DFT results

1. Ba2GaGeP [P2_1/m]: r²SCAN+rVV10 shear modulus 16.6 GPa, Young's modulus 42.5 GPa, Poisson ratio 0.28, density 4.65 g/cm³, hydrostatic bulk modulus 32.0 GPa, universal anisotropy index 1.3
2. Ba8NiAgAu2 [P2/m]: r2SCAN meta-GGA shear modulus 6.8 GPa, Young's modulus 17.9 GPa, Poisson ratio 0.31, density 4.78 g/cm³, hydrostatic bulk modulus 15.8 GPa, universal anisotropy index 0.37
3. CuGdSn [P6_3mc]: r2SCAN meta-GGA shear modulus 54.5 GPa, Young's modulus 134 GPa, Poisson ratio 0.23, density 8.56 g/cm³, hydrostatic bulk modulus 80.3 GPa, universal anisotropy index 0.24
4. Ba2CuHgO4 [P4/mmm]: r2SCAN meta-GGA shear modulus 25.6 GPa, Young's modulus 68.7 GPa, Poisson ratio 0.34, density 6.87 g/cm³, hydrostatic bulk modulus 71.2 GPa, universal anisotropy index 2.8; vs lab value: Ba2CuHgO4 (Hg-1201, P4/mmm): bulk modulus = 69.4 GPa (optimally doped)
5. NaFe(SO4)F·2H2O [P21/m]: r²SCAN+U shear modulus 18.0 GPa, Young's modulus 47.7 GPa, Poisson ratio 0.32, density 2.73 g/cm³, hydrostatic bulk modulus 42.2 GPa, universal anisotropy index 1.7
6. calcium azide [Fddd]: r2SCAN meta-GGA shear modulus 26.0 GPa, Young's modulus 66.8 GPa, Poisson ratio 0.28, density 2.24 g/cm³, hydrostatic bulk modulus 48.5 GPa, universal anisotropy index 0.88; vs lab value: density = 2.2 g/cm³, bulk modulus = 31 GPa
7. CuZnZr [P-62m]: r2SCAN meta-GGA shear modulus 59.1 GPa, Young's modulus 154 GPa, Poisson ratio 0.30, density 7.59 g/cm³, hydrostatic bulk modulus 130 GPa, universal anisotropy index 0.98
8. cadmium selenide [R3m]: r²SCAN+rVV10 shear modulus 14.2 GPa, Young's modulus 39.1 GPa, Poisson ratio 0.38, density 5.60 g/cm³, hydrostatic bulk modulus 54.0 GPa, universal anisotropy index 0.35; vs lab value: CdSe (P63mc): shear modulus = 15.3 GPa, Young's modulus = 42.17 GPa (polycrystal, 295 K, from pulse-echo speeds of sound), Poisson's ratio = 0.37, bulk modulus = 53 GPa; CdSe (hexagonal, P63mc): density = 5.67 g/cm³